compound  symmetry  system  theory  remark  result  experiment
orthorhombic Rh5Ge2Si  Pbam, no. 55  substitutional In on the Si site, substituted fraction x = 1/4  PBEsol  -  density of states within about 0.4 eV of the Fermi level 0.542 states/eV per atom  -
platinum tantalum selenide (PtTa2Se6)  -  neutral Ta vacancy in a sheet, 27-atom simulation cell, with respect to the elemental phases  HSE06  doubtful: it includes the strain energy of another functional's geometry  defect formation energy 5.8 eV  -
tetragonal Mo-Ir-Ni compound Mo5Ir4Ni  P4/mmm, no. 123  -  SevenNet-0 (machine-learned potential)  -  lowest optical phonon at the zone centre (negative if imaginary) 36.20 cm⁻¹  -
triclinic Mo-Fe-Co compound MoFe3Co  P1, no. 1  -  r²SCAN  doubtful  net moment 1.8 μB/atom  -
cubic Co-Mn-Al-Ga compound Co8MnAl3Ga4  Pm-3m, no. 221  -  SevenNet-0 (machine-learned potential)  -  transverse speed of sound in a polycrystal 2.913 km/s; elastic Debye temperature 427.0 K  -
Y2Sc4InGaC2  I4/mmm  -  PBEsol  -  highest zone-centre vibration of the computed cell 538.6 cm⁻¹; energy of mixing from YSc2InC and YSc2GaC in the P4/mmm structure 3.026 meV/atom; Poisson's ratio (Hill average) 0.183; longitudinal speed of sound in a polycrystal 6.467 km/s; transverse speed of sound in a polycrystal 4.028 km/s; elastic Debye temperature 491.3 K  -
tetragonal vanadium monoxide (001)  P4/nmm, no. 129  13.4 Å thick film  PBEsol  doubtful  largest spin moment on one atom 1.242 μB  -
orthorhombic Pd-Bi compound Pd2Bi (010)  Cmc2_1, no. 36  18.2 Å thick film  HSE06  -  work function 4.4 eV  -
Ga3AlN3P  P3m1  neutral Ga vacancy (site 4 of 6), 48-atom cell, from the pure elements  HSE06  doubtful: it includes the strain energy of another functional's geometry  defect formation energy 6.7 eV  -
hexagonal tungsten carbide  -  -  HSE03  -  density of states within about 0.4 eV of the Fermi level 0.114 states/eV per atom  -
Y-Pt-Au-Zn compound Y3Pt2AuZn3  -  (10-10) film, ≈13-Å-thick layer  rVV10  -  density of states within about 0.2 eV of the Fermi level 0.698 states/eV per atom  -
Ga5Al3Sb8  Amm2  neutral Ga-on-Sb antisite (site 3 of 5), 32-atom cell  r²SCAN  -  mean outward shift of the defect site's first shell of neighbours -0.149 Å; largest shift of a host atom 0.200 Å  -
tetragonal rubidium silver iodide (RbAgI2)  I-4m2, no. 119  (100) surface plane, 9.0 Å thick film  LDA  doubtful: it includes the strain energy of another functional's geometry  surface energy 0.2 J/m2  -
tetragonal Sr-Mg-Zn compound SrMgZn (100)  P4/nmm, no. 129  9.0 Å thick film  HSE06  doubtful  density of states within about 0.2 eV of the Fermi level 0.653 states/eV per atom  -
orthorhombic lanthanum palladium titanium germanide (La2Pd3TiGe4)  C222, no. 21  -  PBEsol  -  density of states within about 0.4 eV of the Fermi level 0.503 states/eV per atom  -
Sr2SnO4  P42/ncm  -  RS-DDH  -  calculated widest gap near the Fermi level 5.598 eV; calculated gap between filled and empty levels 5.598 eV  Sr2SnO4 (Cmce): optical gap 4.6 eV (roughly, at an unstated temperature, by optical absorption)
Ca4N2BrI  R-3m  -  PET-MAD-S 1.6 (machine-learned potential)  -  bulk modulus 55 GPa  -
trigonal sodium lithium lanthanum phosphide (NaLi2LaP2)  P-3m1, no. 164  -  PBEsol  without LO-TO splitting  top optical phonon 402 cm-1  -
tetragonal Ir-Co-Ni compound Ir2CoNi (100)  I-4m2, no. 119  3.6 Å thick film  PBEsol+DMFT  -  largest lasting moment of a d shell in the paramagnet 1.365 μB; largest instantaneous moment of a d shell 1.812 μB; mass enhancement of the quasiparticles 2.379  -
tetragonal lanthanum platinum telluride (La3PtTe2)  I4/mmm, no. 139  (100) surface plane, 6.7 Å thick film  HSE06  doubtful: it includes the strain energy of another functional's geometry  surface energy 0.8 J/m2  -
Sn  Pa-3  (110) surface, 6.4 Å film  HSE06  doubtful: the cells may differ in a second way, such as a distortion that only some of them made, so their differences needn't come from the stated change  work function 4.2 eV  Sn (I41/amd): work function 4.43 eV (contact potential difference)
Ca2ZnNAs  P21/m  (010) surface, 5.7 Å film  WC  -  ionization energy 3.4 eV  -
trigonal Co-Cu-Al compound CoCuAl4  P3m1, no. 156  neutral Cu antisite on the Al site (next to 6 Al, 3 Co and 3 Cu), 24-atom simulation cell, with respect to the elemental phases  LDA  doubtful: it includes the strain energy of another functional's geometry  defect formation energy 0.7 eV  -
monoclinic CoCNO2H5Cl2  C2/c, no. 15  neutral N vacancy, 48-atom simulation cell  HSE06  -  calculated gap between filled and empty levels 0.881 eV; net spin moment of the cell 11 μB; largest spin moment on one atom 2.666 μB  -
orthorhombic Ag2AsS3 (010)  Imm2, no. 44  5.7 Å thick film  r²SCAN  -  density of states within about 0.2 eV of the Fermi level 0.171 states/eV per atom  -
tetragonal Hf-Zn compound Hf5Zn3 (110)  P4/mmm, no. 123  11.3 Å thick film  PBEsol  -  density of states within about 0.2 eV of the Fermi level 0.934 states/eV per atom  -
tetragonal nickel antimonide (Ni8Sb)  I4/mmm, no. 139  (110) surface plane, 10.6 Å thick film  PBEsol  -  work function 5.0 eV  -
monoclinic CsSiTe3  Cc, no. 9  substitutional Bi on the Te site (site 2 of 6), substituted fraction x = 1/24  MS0  -  net spin moment of the cell 1.002 μB; largest spin moment on one atom 0.336 μB  -
monoclinic cobalt zinc oxide (CoZnO2)  Pc, no. 7  substitutional F on the O site (next to 3 Co and 1 Zn), substituted fraction x = 1/16  PBEsol  -  lattice constant a 3.186 Å; lattice constant b 5.502 Å; lattice constant c 6.080 Å; mean distance from the doped site to its 4 nearest neighbours 2.314 Å; change in volume per atom 0.075 %  -
Ga4Al2P4SbAs  Cmmm  -  HSE06  doubtful: it includes the strain energy of another functional's geometry  energy of mixing from Ga2AlP2As and Ga2AlP2Sb in the I4/mmm structure 8.712 meV/atom  -
tetragonal Ti-Nb-Mn compound Ti2NbMn3  P4/mmm, no. 123  -  rev-vdW-DF2  -  density of states within about 0.4 eV of the Fermi level 0.928 states/eV per atom; spin polarisation near the Fermi level -32.82 %; largest spin moment on one atom 1.450 μB  -
SrLaTeSe  R3m  (11-20) surface, 6.6 Å film  r²SCAN  -  density of states within about 0.2 eV of the Fermi level 0.472 states/eV per atom  -